Crystal	Space group	System	Method	Result	observed
F5K2Ni	P212121	-	r2SCAN+U	formation enthalpy -2.6 eV/atom	-
MnO4Pt	I41md	-	HSE06 hybrid DFT	theoretical electronic band gap 1.3 eV	-
BeO3Pd	R-3c	-	r2SCAN meta-GGA	B0 221 GPa	-
Li2PtSb	F-43m	-	r2SCAN meta-GGA	phonon-limited resistivity at 300 K along the most conductive direction (r2SCAN) 16.60 μΩ cm; maximum-to-minimum directional resistivity ratio from the r²SCAN functional 1.00; electron-phonon resistivity at 77 K in the Ziman approximation 3.29 μΩ cm; r2SCAN phonon-limited TCR at 300 K 0.355 % per K; Drude relaxation time at 300 K (r2SCAN) 7.7 fs; plasma energy ħω_p (r2SCAN) 6.19 eV	-
Ga16Ni7Sc6	Fm-3m	-	r2SCAN meta-GGA	net magnetic moment μ 0.0 Bohr magnetons per atom	-
BiCa5O5	P4/mmm	-	rev-vdW-DF2	calculated density 4.69 g cm⁻³; decomposition energy (negative if stable) 113 meV/atom; Fermi-level density of states 0.12 per eV per atom	-
Ba2FeS5Sb	Pnma	-	HSE06 hybrid DFT	theoretical electronic band gap 2.3 eV	band gap 0.95 eV (orthorhombic Pnma, powder, UV-vis-NIR absorption)
HgS2Ta	R-3m	-	r2SCAN+rVV10	net magnetic moment μ 0.0 Bohr magnetons per atom	-
Ge2NiO36Sr18Ti6	Fmmm	-	r2SCAN meta-GGA	εs 41	-
GeN2Ti3	P63/mmc	-	anisotropic Eliashberg theory in r2SCAN	Tc (anisotropic Eliashberg, r2SCAN, any SOC correction included) 3.6 K	-
Al10C10Ca4Mg	C2/m	-	r2SCAN meta-GGA	modulus of rigidity 113 GPa; elastic modulus (E) 265 GPa	-
LuNiRhY (110)	F-43m	non-spin-polarized	r2SCAN meta-GGA	γ_surf 1.3 J/m^2	-